{"formula": "Hg₂Mg₂S₅Sn", "sg": "R3m", "xc": "BEEF-vdW", "theoretical bandgap [eV]": 0.0}
{"formula": "SrPdBr6", "sg": "R-3", "case": "+1% uniaxial strain along [1-100]", "xc": "PET-OMAD-S (machine-learned potential)", "mean atomic volume [A^3/atom]": 29}
{"formula": "rock-salt CaO", "sg": "Fm-3m", "case": "-3.6% biaxial strain in the (110) plane", "experiment": "unstrained CaO (Fm-3m): smallest direct gap = 7.08 eV (assigned to Γ though others put the least direct gap at X, at an unstated temperature)", "xc": "GGA-PBEsol", "theoretical lowest direct band-gap energy E_dir [eV]": 3.684}
{"formula": "Fe₈MnPdPt₂", "sg": "Amm2", "case": "applied [001]–[010] shear of +2.25%", "xc": "EV93", "remark": "not the ground state", "net spin moment [μB/atom]": 2.3}
{"formula": "GeHfO₄", "sg": "Cmmm", "xc": "GW (G0W0 from PBE)", "theoretical lowest direct band-gap energy E_dir [eV]": 3.291}
{"formula": "P₄SSc₅", "sg": "I4/mmm", "xc": "GGA-PBEsol", "ΔE_f [eV per atom]": -1.7}
{"formula": "NbNi5", "sg": "F-43m", "xc": "HSE", "theoretical bandgap [eV]": 0.0}
{"formula": "Nb₃V₂W₃", "sg": "Immm", "xc": "GGA-PBEsol", "wavenumber of the lowest-lying optical phonon at the Brillouin zone centre (negative if imaginary) [cm⁻¹]": 94.43}
{"formula": "CaI₄Na₂", "sg": "C2/m", "xc": "HSEsol", "theoretical bandgap [eV]": 4.3}
{"formula": "MoSe₂", "sg": "C2/m", "case": "(100)-plane biaxial strain: +1.5%", "xc": "r2SCAN+rVV10", "distance from molybdenum to the furthest atom in its first coordination sphere [Å]": 2.834, "perpendicular strain ε_⊥ along the (100) normal [%]": -2.372}
{"formula": "Ni₇Pt₅", "sg": "Pmmm", "xc": "GGA-PBEsol", "net spin moment [μB/atom]": 0.5}
{"formula": "MoS3", "sg": "P-421m", "xc": "TASK", "optical reflectance for 589 nm light [%]": 60.36, "optical constant n at 589 nm": 3.110, "optical constant k at λ = 589 nm": 3.806, "optical constant n at 193 nm": 1.002, "optical constant k at λ = 193 nm": 1.276}